Computed values

| Crystal | Symmetry | Case | Method | Remark | Result | experiment |
|---|---|---|---|---|---|---|
| Ga2TeS | P63mc | - | rev-vdW-DF2 | - | electron band mass 0.17 mₑ | - |
| TaMoV2C2 | No. 6 | - | r²SCAN | - | near-Fermi-level density of states (DOS, window half-width ≈ 0.4 eV) 0.503 states/eV per atom | - |
| A15 Nb3Te | - | - | LDA | - | near-Fermi-level density of states (DOS, window half-width ≈ 0.4 eV) 0.509 states/eV per atom | - |
| GaBiSe | C2/m | - | MS0 | - | electron band mass 0.22 mₑ | - |
| NpAl2 | No. 191 | - | GGA-PBEsol | - | V/N 18.1 Å³ per atom | - |
| Li4Ag | I4/m | - | LDA | - | near-Fermi-level density of states (DOS, window half-width ≈ 0.4 eV) 0.386 states/eV per atom | - |
| TiNbCo2Cu2 | P-3m1 | - | LDA | - | near-Fermi-level density of states (DOS, window half-width ≈ 0.4 eV) 0.976 states/eV per atom | - |
| NaCuMnTe2 | P3m1 | - | GGA-PBEsol | - | isotropic shear modulus μ (Hill approximation) 13.87 GPa; polycrystalline Young's modulus (Hill) 36.56 GPa; stiffness matrix element C11 63.51 GPa; stiffness matrix element C12 25.95 GPa; stiffness matrix element C13 20.30 GPa; stiffness matrix element C33 46.74 GPa | - |
| NpO2F2 | - | two-dimensional structure, parallel-stacked bilayer, O on top of O | LDA+U | doubtful | WF 7.75 eV | - |
| InSnCu2 | P-6m2 | 1 + 1 superlattice | optPBE-vdW | - | near-Fermi-level density of states (DOS, window half-width ≈ 0.4 eV) 0.349 states/eV per atom | - |
| CaFeRuNi3 | No. 191 | (2+2) SL | GGA-PBEsol | - | enthalpy of formation 0.08 eV per atom | - |
| Mn4Fe | No. 87 | - | GGA-PBEsol | - | enthalpy of formation 0.08 eV per atom | - |
| NbCoSi | No. 62 | - | GGA-PBEsol | - | V/N 13.1 Å³ per atom | - |
| BaPbBr | R-3m | - | SevenNet-l3i5 (machine-learned potential) | - | V/N 39.7 Å³ per atom | - |
| Hf2CoPt | No. 11 | - | GGA-PBEsol | - | V/N 16.8 Å³ per atom | - |
| CrMoB3 | Amm2 | 1 + 1 superlattice | r²SCAN | doubtful: it includes the strain energy of another functional's geometry | enthalpy of formation -0.36 eV per atom | - |
| BaPdAgBiSb | No. 129 | (1+1) SL | PET-MAD-S 1.6 (machine-learned potential) | - | isotropic shear modulus μ (Hill approximation) 24.15 GPa; polycrystalline Young's modulus (Hill) 63.88 GPa; stiffness matrix element C11 91.70 GPa; stiffness matrix element C12 36.00 GPa; stiffness matrix element C13 50.01 GPa; stiffness matrix element C33 84.21 GPa | - |
| CaIrPtSiGe | No. 25 | (1+1) SL | r2SCAN+SOC | doubtful: it includes the strain energy of another functional's geometry | enthalpy of formation -0.89 eV per atom | - |
| NbIrSi | Pnma | - | r²SCAN | - | density 11.72 g/cm^3; average nearest-neighbour interatomic distance 2.493 angstrom; lattice parameter a 6.436 angstrom; length of lattice vector b 3.788 angstrom; unit cell dimension c 7.282 angstrom; average distance between Ir and its 4 nearest neighbours 2.416 angstrom | a = 6.413, b = 3.795, c = 7.277 Å (diffraction, on the paper's own axes) |
| HfZrCu2Sn4 | No. 99 | - | optB88-vdW | doubtful: it includes the strain energy of another functional's geometry | enthalpy of formation -0.24 eV per atom | - |
| B2 PtAl | - | - | LDA+SOC | - | near-Fermi-level density of states (DOS, window half-width ≈ 0.4 eV) 0.349 states/eV per atom | - |
| NbNiPt | No. 59 | (2+2) SL | BLYP | - | V/N 15.4 Å³ per atom | - |
| CuAgAs2S2 | Pmc21 | 1 + 1 superlattice | r²SCAN | - | V/N 21.2 Å³ per atom | - |
| Pt6AgAu | No. 123 | (2+2) SL | TM | - | near-Fermi-level density of states (DOS, window half-width ≈ 0.4 eV) 0.961 states/eV per atom | - |
| NaPoSe2 | I41/amd | - | GGA-PBEsol | - | calculated energy gap 0.00 eV | - |
| ZrIr2Si | No. 63 | - | GGA-PBEsol | - | enthalpy of formation -0.97 eV per atom | - |
| PbAt2 | - | two-dimensional structure, untwisted bilayer, At over a subsurface At site of the other layer | TPSS | - | ionization potential (IP) 5.79 eV | - |
| CrFe2Ru | I-4m2 | - | RPA@PBEsol | doubtful: it includes the strain energy of another functional's geometry | enthalpy of formation 0.13 eV per atom | - |
| RbScSeS | No. 7 | (2+2) SL | GGA-PBEsol | - | V/N 25.1 Å³ per atom | - |
| Hf2FeIr | No. 225 | - | SevenNet-0 (machine-learned potential) | - | enthalpy of formation -0.70 eV per atom | - |
| Ag4Pb2Se3S3 | No. 8 | (1+1) SL | GGA-PBEsol | - | near-Fermi-level density of states (DOS, window half-width ≈ 0.4 eV) 0.450 states/eV per atom | - |
| Li2Nb2FeRuPb2 | P-4m2 | 1 + 1 superlattice | LDA | - | direction-averaged hole mass m_h (harmonic mean) 0.995 mₑ | - |